Calculated properties

At the PBEsol level, the (110) surface of BaSrO2 (space group P4/mmm) (10.7 Å film) shows a calculated E_g^dir of 2.031 eV. According to PBEsol, a LiSbTe₂(112̄0) slab (space group No. 164) (6.4 Å film) (remark: doubtful: the gap is so narrow that the bands may be crossed or inverted) has a calculated E_g^dir of 0.444 eV. According to HSE06@PBE, a slab cut parallel to the (010) plane of CdHgZnTe₃ (about 9 Å thick ({100} on the underlying tetragonal axes), with Se for the outermost Te) has a calculated E_g^dir of 1.420 eV. At the PBE0@PBE level, a Ga₃PAs₂(112̄0) slab (space group No. 156) (7.9 Å film) shows a calculated E_g^dir of 2.861 eV. At the LAK level, a MgCd₄Se₃Te₂(112̄0) slab (space group No. 160) (4.4 Å film) shows a calculated E_g^dir of 2.502 eV. At the HSE06 level, a free-standing 2D crystal of BAs (space group No. 194) (2 layers) shows a calculated E_g^dir of 0.661 eV. In experiments on bulk BAs (F-43m), the smallest direct gap is 4.12 eV (298 K, ellipsometry). According to HSE06@PBE, a sheet of orthorhombic GeS (space group Pnma) (3 layers) has a calculated E_g^dir of 1.984 eV. Experimentally, bulk GeS (Pnma) has a smallest direct gap of 1.6 eV (single crystal, room-temperature absorption). At the PBE level, the (0001) surface of beta-Si3N4 (space group P63/m) (4.4 Å film) shows a calculated E_g^dir of 1.296 eV. Measurements on bulk Si3N4 (cubic spinel, Fd-3m) find a band gap of 4.8 eV (powder, soft X-ray absorption and emission spectroscopy).